DFT results

Experiment gives ScN (Fm-3m) a volume of 10.94 Å³/atom (diffraction). rock-salt scandium nitride in Fm-3m was studied in DFT (r2SCAN), where its atomic volume equals 11.4 Å³/atom. Within B3LYP, a Cs2TiBrICl4(100) slab in I4mm (t_film = 14.8 Å) is found to have a theoretical minimum vertical band gap of 2.749 eV. Within DFT-PBEsol, a TiTa(100) slab in Cmmm (t_film = 9.7 Å) is found to have a vacuum work function of 3.57 eV. Within DFT (LDA), Ti3NbSi8 in Amm2 is found to have a DOS within ~0.4 eV of EF of 0.333 states/eV per atom. Within PET-OMat-S (machine-learned potential), neutral V_{Al} (site 2 of 2) in PbAl2SnO6 in R3 (40-site supercell, all Δμ = 0 relative to the elemental phases) is found to have a formation energy E_f of 6.76 eV. Within DFT (r2SCAN), Sb_{Te} in Ge2STe in Pm (12.5% Sb doping) is found to have a theoretical HOMO-LUMO gap of 0.000 eV. Within PET-OMAD-S (machine-learned potential), a FeNiB2(010) slab in Pmc21 (t_film = 11.7 Å) is found to have an E_surf of 2.88 J/m². Within DFT (r2SCAN), Cd_{In} in corundum-type indium oxide (12.5% Cd doping) is found to have an a-axis lattice constant of 5.536 angstrom, a c-axis length of 14.66 angstrom, a mean distance between the dopant and its 6 nearest neighbours of 2.281 angstrom and a relative variation of the volume per atom of 1.070 %. Neutral V_{Cr} in cadmium chromium selenide spinel (28-atom supercell) was studied in revTPSS, where its theoretical HOMO-LUMO gap equals 0.000 eV. Within SCAN, Ag2Ti3TeP6O24 in R3 (remark: doubtful) is found to have an average electron effective mass of 4.68 m0. Within DFT (r2SCAN), TaMoN2 in P3m1 is found to have a DOS within ~0.4 eV of EF of 0.346 states/eV per atom. Within DFT-PBE, a EuSnN2(11-20) slab in P3m1 (t_film = 3.8 Å) is found to have a vacuum work function of 3.02 eV. Experimentally, CrN (Fm-3m) has a volume of 8.92 Å³/atom (diffraction). rock-salt CrN in Fm-3m was studied in PET-OMat-S (machine-learned potential) (remark: not the ground state), where its atomic volume equals 8.8 Å³/atom. Within DFT-PBE, Ni2SiGe in Pmc21 is found to have an atomic volume of 13.0 Å³/atom. Within DFT (r2SCAN), Bi4O4I3Br in Pm is found to have an atomic volume of 25.5 Å³/atom. Fe_{Co} in CoAgCu2 in P3m1 (11.1% Fe doping) was studied in DFT (r2SCAN), where its a-axis lattice constant equals 2.634 angstrom, its c-axis length equals 8.674 angstrom, its mean distance between the dopant and its 12 nearest neighbours equals 2.670 angstrom and its relative variation of the volume per atom equals 0.240 %. Within DFT-PBE, Ge2SbAuTe5 in P3m1 is found to have a heat of formation of -0.04 eV per atom. Within DFT (LDA), Au4O3S3 in C2 (remark: doubtful: the gap is so narrow that the bands may be inverted) is found to have a hole eff. mass (directional harmonic avg.) of 2.557 m0. A freestanding sheet of indium monosulfide in P63/mmc (number of layers: 2) was studied in HSEsol, where its electron affinity (EA) equals 4.46 eV. a cristobalite-type germanium dioxide(001) slab in P41212 (t_film = 7.3 Å) was studied in HSE03, where its valence band maximum below the vacuum level equals 9.13 eV. Within PBE+D3(BJ), neutral V_{Al} (next to 2 Cl and 4 Se) in Al2Se2ClBr in Pmm2 (-1.2% biaxial strain in the (001) plane of the ordered structure, 24-atom supercell) is found to have a net magnetic moment of the simulation cell (spin only) of 1 μB and a maximum site-projected spin moment of 0.181 μB. an IrSbTe(100) slab in Pca21 (t_film = 16.0 Å) was studied in DFT-PBEsol, where its E_surf equals 1.19 J/m². Within DFT (LDA), a half-Heusler TiPtGe(110) slab in F-43m (t_film = 8.3 Å) is found to have an electron affinity (EA) of 4.44 eV. Within PET-OMAD-S (machine-learned potential), a ScGaN2(001) slab in Fd-3m (t_film = 4.4 Å) is found to have an E_surf of 0.99 J/m².